Simulation summary

c-BN, +1.5% shear deformation between [110] and [001] | DFT-PBEsol | theoretical smallest direct gap 8.538 eV; vs measured: BN (hexagonal (layered), P63/mmc): smallest direct gap = 6.42 eV (film, 300 K, photocurrent excitation spectroscopy)
ordered Ga0.8Al0.2N in I-4 | HISS | electron effective mass 0.26 electron masses
ordered InP0.75As0.25 in P3m1, +2.4% axial strain along [0001] at fixed cross-section | PET-MAD-S 1.6 (machine-learned potential) | energy relative to the unstrained cell 5.572 meV/atom | uniaxial stress, positive in tension 2.822 GPa
EuOH in R-3m, -4.5% (0001) biaxial strain, out-of-plane dimension fixed | DFT-HSE06 | magnetic moment 2.0 μB per atom
Al2NP in Pmc21, -4.5% uniaxial strain along [010] | SCAN | theoretical smallest direct gap 1.403 eV
Ti5Pt3 in P4/mmm | DFT-r2SCAN | volume 16 Å³ per atom
Cd3HgS2Te2 in P3m1 | LAK (remark: doubtful: it includes the strain energy of another functional's geometry) | formation energy -0.5 eV per atom
HfPtNiZn in F-43m, +2% (111) biaxial strain, out-of-plane dimension fixed | PET-OMat-S (machine-learned potential) (remark: without LO-TO splitting) | highest zone-center phonon 160 cm⁻¹
HfPt2Au in I4/mmm, -0.5% biaxial strain in the (001) plane | DFT-PBEsol (remark: without LO-TO splitting) | highest zone-center phonon 152 cm⁻¹
YAuP2 in I-4m2 | DFT-PBEsol | formation energy -0.8 eV per atom
Hg6S5Se in C222 | DFT-r2SCAN | lowest optical phonon at the zone centre (negative if imaginary) 16.61 cm⁻¹
Sn2Sb2Te5 in P-3m1 | rVV10 | shear modulus (Hill average) 22.79 GPa | Young's modulus (Hill average) 56.70 GPa | elastic constant C11 72.58 GPa | elastic constant C12 18.45 GPa | elastic constant C13 26.14 GPa
AlB2P2As in I-4m2, under biaxial strain of -1.5% in the (100) plane | revM11 | theoretical smallest direct gap 6.002 eV
Sr2CuO2Cl in R-3m | DFT-HSE06 | theoretical smallest direct gap 4.223 eV
Ni2B in I4/mcm | AM05 | density of states within about 0.2 eV of the Fermi level 0.614 states/eV per atom
TaAs in I4_1md, uniaxially strained by +1% along [001] | DFT-r2SCAN | volume 17 Å³ per atom
LiCa2AsO in P4/mmm | MACE-MPA-0 (machine-learned potential) | elastic constant C44 45.33 GPa | Poisson's ratio (Hill average) 0.206 | longitudinal speed of sound in a polycrystal 6.098 km/s | transverse speed of sound in a polycrystal 3.711 km/s | elastic Debye temperature 463.5 K
Pd6Au2CdAg3 in I4mm | AM05 (remark: doubtful: it includes the strain energy of another functional's geometry) | formation energy -0.1 eV per atom
ordered Cd0.6Zn0.4Te in R3m, uniaxially strained by +1.5% along [11-20] | DFT-PBEsol | theoretical smallest direct gap 0.643 eV; vs measured: Cd0.6Zn0.4Te (alloy, F-43m): band gap = 1.84 eV (film, 4.5 K, exciton photoluminescence plus binding energy)
2H-WSe2, +1.5% shear deformation between [11-20] and [0001] | rVV10 | lowest optical phonon at the zone centre (negative if imaginary) 20.47 cm⁻¹
GeSiN2O in Cc | DFT (LDA) | theoretical smallest direct gap 3.924 eV
2H-WTe2 | r²SCAN+rVV10 | theoretical band gap 1.0 eV; vs measured: WTe2 (1T', 6-layer polytype): band gap = 0.06 eV (quantum spin Hall monolayer on bilayer graphene/6H-SiC, ARPES)
CaMgTe2 in R-3m, under biaxial strain of -2.4% in the (0001) plane | MACE-MPA-0 (machine-learned potential) | energy relative to the unstrained cell 9.275 meV/atom | mean in-plane stress, positive in tension -2.164 GPa
GaAl3P3As in Pm | MACE-MPA-0 (machine-learned potential) | volume 21 Å³ per atom